crystal, space group, system, theory, remark, result, experimental value
LiC2Se2, C2/m, -, r2SCAN, -, mean electron effective mass 0.54 electron masses, -
Co2PtPd, Pmmm, -, EAM (force field), -, lowest optical phonon at the zone centre (negative if imaginary) 87.41 cm⁻¹, -
orthorhombic Hf3Co4Ge4, Immm, -, PBEsol, -, density of states within about 0.4 eV of the Fermi level 0.683 states/eV per atom, -
EuIn2, Imma, on the lattice of EuCd2, PBEsol, -, theoretical band gap 0.00 eV, -
K4Ta3NbO12, Im-3m, "+2% biaxial strain in the (111) plane, other dimensions held", HSE12, -, theoretical band gap 3.57 eV, -
rhombohedral CaY2ZrO6, R3, -, MACE-MPA-0+D3(BJ) (machine-learned potential), -, formation energy -3.61 eV per atom, -
PbPdPt2O6, Cmmm, -, WC, doubtful: it includes the strain energy of another functional's geometry, formation energy -0.66 eV per atom, -
tetragonal Ti2MoGa2, P4/mbm, -, r2SCAN, -, formation energy -0.41 eV per atom, -
orthorhombic La3TaS7, Cmcm, -, SevenNet-l3i5 (machine-learned potential), -, bulk modulus 48 GPa, -
monoclinic ordered PbCd2Se1.5Te1.5, Cm, -, optB88-vdW, doubtful: it includes the strain energy of another functional's geometry, formation energy -0.38 eV per atom, -
Co4N, Pm-3m, -, MACE-MPA-0 (machine-learned potential), -, formation energy 0.06 eV per atom, -
BaHfPb2O6, F-43m, -, r2SCAN, doubtful, hole mass (harmonic mean over directions) 1.789 m_e, -
rhombohedral Co5BiO8, R-3m, -, PBE+U, -, formation energy -1.33 eV per atom, -
rhombohedral BaBi2Ga2O7, R32, -, r2SCAN, -, hole mass (harmonic mean over directions) 1.372 m_e, -
monoclinic C10H5F5Fe, P21/m, at 1 GPa, HSE06+D3, -, lattice constant a 6.597 Å; lattice constant b 9.948 Å; density 2.153 g/cm³; mean distance to the nearest neighbour 1.242 Å; shortest distance from H to its first shell of neighbours 1.076 Å; longest distance from H to its first shell of neighbours 1.077 Å, "C10H5F5Fe (P21/m): a = 6.632, b = 10.479, c = 7.011 Å (single crystal, 100 K, single-crystal X-ray diffraction, on the paper's own axes)"
orthorhombic Au2CuIn, Pmmn, -, PBEsol, -, formation energy -0.11 eV per atom, -
nevskite (BiSe), P-3m1, -1.5% uniaxial strain along [1-100], r2SCAN+D3(BJ), -, mean transverse strain 0.569 %, -
orthorhombic CoFeBi2O8, Cmmm, +0.75% biaxial strain in the (100) plane, r2SCAN, -, net magnetic moment 0.39 μB per atom, -
Cs2PdNiH6, P-3m1, -, HSE06, -, theoretical band gap 0.90 eV, -
BiTiO3, R-3c, -, r2SCAN, -, density of states within about 0.2 eV of the Fermi level 0.388 states/eV per atom, -
orthorhombic Co2Ge, Pnma, "+1.6% uniaxial strain along [010], other dimensions held", PET-OMat-S (machine-learned potential), -, "energy relative to the unstrained cell 2.924 meV/atom; uniaxial stress, positive in tension 4.987 GPa", -
rhombohedral W2CoAl3, R-3m, -3% biaxial strain in the (0001) plane, r2SCAN, -, strain normal to the (0001) plane 1.569 %, -
tetragonal Ni2Al, I4/mmm, -, SevenNet-l3i5 (machine-learned potential), -, shear modulus (Hill average) 57.62 GPa; Young's modulus (Hill average) 157.7 GPa; elastic constant C11 246.6 GPa; elastic constant C12 154.9 GPa; elastic constant C13 193.2 GPa; elastic constant C33 225.3 GPa, -
monoclinic CuAlTe2, Pm, -, LDA, -, mean electron effective mass 0.40 electron masses, -